HSE06 gives Ba1 La7 O48 Y24 (P-1) a theoretical band gap of 0.93 eV.
r²SCAN gives Al2 N1 Sc6 (Fm-3m) (remark: the magnetic order is undecided) a largest atomic moment of 0.06 μB, a magnetisation of 0.06 T, a size of the spin polarisation at Fermi level of 2 % and a lead of parallel spins over the best other order of 1 meV per magnetic atom.
r²SCAN gives N5 Y4 Zr1 (C2/m) a mean surface energy of the equilibrium shape of 1.215 J/m², a share of the equilibrium shape on its main form of face of 67 %, a flatness of the equilibrium shape of 1, an elongation of the equilibrium shape of 1.01, a sphericity of the equilibrium shape of 0.81 and a formation energy of a 5 nm particle of -1.815 eV per atom.
r²SCAN+rVV10 gives Ag1 I4 La1 O12 (Cc) a net magnetic moment of 0.00 μB per atom.
r²SCAN gives the neutral O vacancy in Al2 Ca1 O4 (P21) (oxygen chemical potential at its upper limit) a formation energy of 6.45 eV.
r²SCAN predicts that Hf2ZnSb3 (P-4m2) has a shear modulus of 55 GPa and a Young's modulus of 139 GPa.
r²SCAN gives Co3 Pt1 (Pm-3m) a shear modulus of 100 GPa and a Young's modulus of 259 GPa.
the study of doping limits (r²SCAN+rVV10, against HSE06's band edges) predicts that Ga2 Sn1 Te1 (I-42d) has a p-type doping limit above the valence-band top of -0.16 eV and a n-type doping limit below the conduction-band bottom of 0.167 eV.
r²SCANh gives Cd8Sn4Ge4SbP15 (P1) a formation energy of -0.16 eV per atom.
r²SCAN+rVV10 gives the (1-10) As2 Ca1 P1 surface (P-1) a work function of 4.84 eV.
r²SCAN, against HSE06's band edges predicts that As substituting for Se in β-Ga2Se3 has a defect's deepest level, from the nearer band edge of 0.65 eV, a defect's acceptor level, above the valence-band top of 0.65 eV, a defect's classical barrier to capture of 0.56 eV and a peak energy of the acceptor's emission of 1.01 eV.
r²SCAN gives Ir8 N1 Si4 Y8 (P-1) (spin-restricted) a theoretical band gap of 0.00 eV.
r²SCAN+rVV10 gives the neutral Ge vacancy in Ge4 Sn2 Te7 (R-3m) a change of the net moment by a vacancy of 0.00 μB.
r²SCAN+rVV10 predicts that Li1 O3 Sc2 (Cmmm) has a formation energy of -3.27 eV per atom.
r²SCAN predicts that Ni2 Th1 Zn3 (P6/mmm) has a shear modulus of 50 GPa and a Young's modulus of 133 GPa.
HSE06 gives elpasolite Cs2LiLaCl6 a theoretical least direct gap of 6.32 eV.
the study of a defect (r²SCAN, against HSE06's band edges) gives Al substituting for Si in Cd2 P4 Si1 Sn1 (I-4) a defect's formation energy in mid-gap, under the growth that favours it of 0.20 eV and a defect's formation energy in mid-gap on its cheapest site, under the growth that favours it of 0.20 eV.
HSE06 predicts that InSiAs (Imm2) has a theoretical band gap of 1.17 eV.
r²SCAN+rVV10 gives CePt2In2 (P21/m) a volume of 20.8 Å³ per atom.
r²SCAN+rVV10 gives the (301) Sb1 Te6 Tl9 surface (I4) a surface energy of 0.37 J/m².
r²SCAN predicts that the (100) Ge4 Tm2 V3 surface (P21/c) (remark: on (100), N next to Tm and V, H to Ge, Tm and V) has an energy of NH3's fragments side by side in r2SCAN of -1.24 eV.
r²SCAN+U gives the (103) surface of V6O11 (P-1) an ionization potential of 5.58 eV.
HSE06 gives S1 Se4 Zn5 (R3m) a theoretical band gap of 2.51 eV. Experimentally, ZnS0.2Se0.8 (P63mc) has a band gap of 2.84 eV (nanostructure, UV-vis absorption edge).
the study of a defect in DD-RSH-CAM (with r²SCAN+rVV10's lattice and size correction) gives Ga substituting for Ge in Cl2 Ge1 S1 (Pnna) a defect's donor level by DD-RSH-CAM, below the conduction-band bottom of 3.94 eV, a defect's acceptor level by DD-RSH-CAM, above the valence-band top of 2.28 eV and a defect's deepest level by DD-RSH-CAM, from the nearer band edge of 2.28 eV.